DFT results

compound; symmetry; case; method; result; experimental value
SnCu2TeS2; #44; -; r2SCAN; "BTE-calculated LTC along the a axis at 300 K using r2SCAN 5.55 W m⁻¹ K⁻¹; lattice contribution to the thermal conductivity along b at 300 K (Boltzmann transport, r2SCAN meta-GGA) 4.56 W m⁻¹ K⁻¹; κ_L,c(300 K) from DFT (r2SCAN) + phonon BTE 4.58 W m⁻¹ K⁻¹; thermal-conductivity-weighted median phonon mean free path at 300 K from r2SCAN BTE calculations 98.0 nm; mean κ_lat at 300 K with no phonon–isotope scattering (r2SCAN phonon BTE) 4.96 W m⁻¹ K⁻¹; four-phonon scattering fraction for heat-carrying modes at 300 K from the Boltzmann transport equation with r2SCAN 17.9 %"; -
Cd3Br2; #70; -; HSE06+D3; frequency of the highest optical mode at Γ calculated with the HSE06 hybrid functional, neglecting LO–TO splitting 220 cm^-1; -
CdHg2S3; #9; -; r²SCAN+rVV10; ΔE_f -0.39 eV per atom; -
ZnCa2AsN; #11; -; r²SCAN+rVV10; magnetization M 0.00 μB/atom; -
LiKSO4; #33; compare: mixture; PBEsol; "volume V from the PBE functional revised for solids (PBEsol) 14.01 Å³ per atom; PBEsol formation energy -1.977 eV per atom"; LiKSO4 (P63): volume 14.12 Å³/atom (diffraction)
InZn2AgS4; #82; -; r2SCAN; "volumetric mass density 4.57 g/cm3; ΔE vs. competing phases 13 meV per atom; cohesive energy of the solid 3.27 eV per atom"; -
LaFeAl4; Pmma; -; r2SCAN; bulk modulus 80 GPa; -
BeGeAsP; #9; -; perturbation theory (r²SCAN); electronic contribution to the dielectric constant as entered in AMSET 10.4; -
Cu4LaCa; #44; -; r2SCAN; "volumetric mass density 6.28 g/cm3; ΔE vs. competing phases 16 meV per atom; cohesive energy of the solid 3.74 eV per atom; DOS at E_F 0.54 per eV per atom"; -
cubic SnBaO3; #221; -; DD-r²SCANH with spin-orbit coupling; offset of the lowest direct gap above the band gap computed with DD-r²SCANH 0.38 eV; -
monoclinic Cu2SiS3; -; temperature: 300, mass of: S, mass: 127.6; Boltzmann equation in r²SCAN, with S's mass set to 127.6; "r2SCAN Boltzmann-transport lattice thermal conductivity κ_lat at 300 K, averaged over x, y and z, with the mass of one element artificially changed 4.40 W m⁻¹ K⁻¹; lattice thermal conductivity along the most conductive direction at 300 K (BTE, r2SCAN, atomic mass of one element changed) 5.01 W m⁻¹ K⁻¹; lattice thermal conductivity along the least conductive direction at 300 K (BTE, r2SCAN, one element's atomic mass modified) 4.08 W m⁻¹ K⁻¹; ratio of maximum to minimum directional lattice thermal conductivity at 300 K from the Boltzmann transport equation with r2SCAN and an altered atomic mass for one element 1.23; isotopically pure average lattice thermal conductivity at 300 K (r2SCAN, BTE, one element's mass changed) 4.44 W m⁻¹ K⁻¹; average phonon linewidth-to-frequency ratio at 300 K from the r2SCAN Boltzmann transport equation with the mass of one element modified 2.41 %"; -
CoGdCsO3; #63; -; PBEsol+DMFT at 600 K with no U on the anions; "optical absorption edge of the insulator at α = 5 μm⁻¹ from dynamical mean-field theory 3.3 eV; DMFT-calculated linear absorption coefficient for 633 nm light 0.0 per μm; DMFT-calculated reflectivity R at λ = 633 nm 12 %; computed paramagnetic bandgap E_g in the dynamical mean-field theory optics calculation 2.1 eV; α_sol (200 nm insulator film, DMFT) 8 %"; -
CaPd5Si; P4/mmm; -; r2SCAN; "volumetric mass density 8.73 g/cm3; ΔE vs. competing phases 49 meV per atom; cohesive energy of the solid 4.53 eV per atom; DOS at E_F 0.23 per eV per atom"; -
NiO; Fm-3m; -; HSE06, on the structure from r²SCAN+U; optical permittivity ε_opt 5.11; electronic permittivity 5.4
AlSiCN; #31; -; a calculation of effective masses (r²SCAN on HSE06's structure, without spin-orbit coupling); VB1–VB2 splitting at the VBM 0.18 eV; -
Ta2W; I4/mmm; no spin; r2SCAN; ΔE_f -0.08 eV per atom; -